First-principles data

PET-OMAD-S (machine-learned potential) gives SrPtPdGa2 (I-4m2) (remark: doubtful: it relaxed to a cell whose proportions differ from the given one's by over 8%) an average volume per atom of 20 Å3/atom.

PBEsol+D3 predicts that MgHg4STe4 (Imm2) (-2% uniaxial strain along [001]) has an average volume per atom of 31 Å3/atom.

r²SCAN+D3(BJ) predicts that Bi4Se3STe2 (Pm) has an average volume per atom of 30 Å3/atom.

PBEsol predicts that InGaN2 (P3m1) (-2% strain applied along the [0001] axis) has an average volume per atom of 13 Å3/atom.

HSE06+D3(BJ) gives Sn5GeAs6 (Cm) an average volume per atom of 25 Å3/atom.

rev-vdW-DF2 predicts that MnRh2Sn (I4/mmm) has an average volume per atom of 15 Å3/atom. Experiment gives MnRh2Sn (Fm-3m) a volume of 15.27 Å³/atom (diffraction).

r2SCAN gives NbNi2Al (P4/mmm) an average volume per atom of 13 Å3/atom.

r2SCAN predicts that Pb5ZnS3Se3 (R3) has an average volume per atom of 32 Å3/atom.

optB88-vdW predicts that TiVMoCu (F-43m) has an average volume per atom of 14 Å3/atom.

PBEsol gives PtSnSe (Pca21) an average volume per atom of 21 Å3/atom.

r2SCAN gives Ba2HfS4 (I4/mmm) (-2.25% biaxial strain in the (001) plane) an average volume per atom of 27 Å3/atom.

PET-MAD-S 1.6 (machine-learned potential) gives Ba4SrAu2S7O (Cm) (+1.5% (100) biaxial strain) an average volume per atom of 27 Å3/atom.

rev-vdW-DF2 predicts that Na3Ag3Sb2 (R-3m) (+2% strain applied along the [0001] axis) has an average volume per atom of 26 Å3/atom.

rVV10 gives PbSe (R-3m) an average volume per atom of 33 Å3/atom. Measurements on PbSe (Fm-3m) find a volume of 28.71 Å³/atom (diffraction).

MACE-MPA-0 (machine-learned potential) gives AuCd-type MoIr (-1% (001) biaxial strain) an average volume per atom of 15 Å3/atom. In the lab, unstrained MoIr (Pmma) shows a volume of 14.64 Å³/atom (diffraction).

AM05 gives Ge2Si3C3 (P3m1) an average volume per atom of 13 Å3/atom.